Simulation summary

We ran PBEsol on a (100) film of SrSnP (about 9 Å thick (on the ordered crystal's own axes), with Al for the outermost Sn) and found that its work function is 3.12 eV.
We ran r²SCAN on the (11$\bar{2}$0) CNb$_{2}$P surface (No. 194) (4.9 Å slab) and found that its work function is 4.26 eV.
When the (11-20) surface of Ge3Si (R3m) (7.9 Å film, hydrogen-capped) is calculated with MS2, the electron affinity is 3.24 eV.
We ran PBEsol+U on the (101) NiO surface (No. 131) (4.9 Å slab) and found that its ionization potential is 6.12 eV. Measurements on NiO (Fm-3m) find an ionisation energy of 5.4 eV.
We ran LAK on Hf$_{2}$YZr (No. 187) and found that its density of states within about 0.4 eV of the Fermi level is 0.801 states/eV per atom.
When GaN (No. 36) (ε$_{biaxial}$ = +1.2%, strain plane (11$\bar{2}$0)) is calculated with r²SCAN+D3(BJ), the calculated widest gap near the Fermi level is 2.471 eV and the calculated gap between filled and empty levels is 2.471 eV. When unstrained GaN (2H, P63mc) is measured, the band gap is 3.39 eV (direct).
When NaBa2O6Cl (Fm-3m) is calculated with HSE06@PBE, the calculated band gap is 2.83 eV.
When neutral Be on the Si site in Be$_{4}$NiSi (No. 216) (supercell size: 24 atoms) is calculated with PBEsol, the mean outward shift of the defect site's first shell of neighbours is -0.011 Å and the largest shift of a host atom is 0.024 Å.
When the (100) BaBrCl surface (No. 129) (4.9 Å slab) is calculated with PBE0@PBE, the calculated band gap is 7.12 eV.
When the (100) O$_{4}$TiZr surface (No. 51) (9.7 Å slab) is calculated with r²SCAN, the surface energy is 0.94 J/m2.
We ran MACE-MPA-0 (machine-learned potential) on O$_{4}$TiW (No. 119) (remark: doubtful: it relaxed to a cell whose proportions differ from the given one's by over 8%) and found that its lowest optical phonon at the zone centre (negative if imaginary) is -120.6 cm⁻¹.
We ran rev-vdW-DF2 on the (11$\bar{2}$0) Co$_{2}$Fe surface (No. 187) (7.3 Å slab) (remark: doubtful: it includes the strain energy of another functional's geometry) and found that its surface energy is 2.59 J/m2.
We ran LAK on neutral Sn on the Pb site (8-fold site) in O$_{9}$Pb$_{3}$SnTi$_{2}$ (No. 99) (supercell size: 30 atoms, reference: pure elements) (remark: doubtful: it includes the strain energy of another functional's geometry) and found that its formation energy is 0.72 eV.
We ran RPBE on the (010) surface of PtNiGe2 (Pmn21) (5.6 Å film) and found that its calculated band gap is 0.00 eV.
When a N-for-O substitution (3-fold site) in Ag$_{4}$O$_{4}$PbSr (No. 5) (1 of 12 replaced) is calculated with PBE, the lattice constant a is 8.959 Å, the lattice constant b is 9.065 Å, the lattice constant c is 6.398 Å, the mean distance from the doped site to its 2 nearest neighbours is 2.036 Å and the change in volume per atom is 0.458 %.
We ran LDA on a neutral Al vacancy (site 3 of 5) in Al5BN4P2 (P3m1) (36-atom cell, from the pure elements) and found that its formation energy is 1.82 eV.
When MoO$_{3}$ (No. 63) is calculated with PBEsol (remark: doubtful), the calculated band gap is 1.34 eV. In the lab, MoO3 (orthorhombic alpha-MoO3, Pnma) shows a band gap of 3.2 eV.
We ran PET-OMat-S (machine-learned potential) on a neutral missing Ti atom in a sheet of SSeTi (supercell size: 36 atoms, reference: pure elements) and found that its formation energy is 5.66 eV.
We ran PBEsol on a (10-10) film of ZrN (about 11 Å thick, with As for the outermost N) and found that its work function is 4.91 eV.
We ran PBE on N$_{2}$TaZr (No. 164) and found that its density of states within about 0.2 eV of the Fermi level is 0.404 states/eV per atom and its mean Fermi velocity is 4.947 10⁵ m/s.
We ran PBEsol on HfS$_{4}$Ti (No. 7) and found that its calculated band gap is 0.27 eV.
We ran r²SCAN on CoNi$_{2}$Si$_{6}$ (No. 71) and found that its density of states within about 0.2 eV of the Fermi level is 0.132 states/eV per atom.
When the (001) Fe surface (No. 225) (10.3 Å slab) is calculated with PBEsol (remark: doubtful), the mean distance to the nearest neighbour is 2.339 Å, the distance between the film's outermost nuclei is 8.385 Å and the shortest distance between two atoms is 2.330 Å.
We ran r²SCAN+SOC on Pb2CGe (R3m) (remark: doubtful: it includes the strain energy of another functional's geometry) and found that its formation energy is 1.00 eV/atom.
When In$_{4}$Mn$_{3}$Ni$_{8}$Re (No. 221) is calculated with PBE, the density of states within about 0.4 eV of the Fermi level is 0.836 states/eV per atom, the spin polarisation near the Fermi level is -8.60 %, the largest spin moment on one atom is 3.620 μB and the energy of mixing from MnNi2In and ReNi2In in the Fm-3m structure is -13.53 meV/atom.
We ran HSE06@PBE on a sheet of WMoTe4 (C2/m) (2 layers) and found that its ionization potential is 4.82 eV.
We ran PBEsol on the (100) C$_{6}$MoTa$_{5}$ surface (No. 12) (9.4 Å slab) and found that its calculated band gap is 0.00 eV.
We ran PBEsol on O$_{4}$TiV (No. 31) and found that its largest spin moment on one atom is 0.627 μB.
When a two-dimensional (2D) nanosheet of BN (No. 187) (2-layer slab) is calculated with HSE06 (remark: doubtful: differences from other cells or methods may come from unequal k-meshes, smearings or other settings), the electron affinity is 0.85 eV. Experimentally, BN (cubic, F-43m) has an electron affinity of -0.3 eV.
When β-O$_{2}$Te (No. 61) is calculated with HSE06@PBE, the calculated smallest direct gap is 3.127 eV. In the lab, it shows an optical gap of 3.7 eV (optical absorption).
We ran r²SCAN on Al2NP (Pmc21) and found that its formation energy is -1.01 eV/atom.
We ran rev-vdW-DF2 on neutral Cu in an interstitial position in Ge$_{2}$Sc$_{2}$Te$_{5}$ (No. 164) (supercell size: 36 atoms) and found that its largest shift of a host atom is 0.071 Å.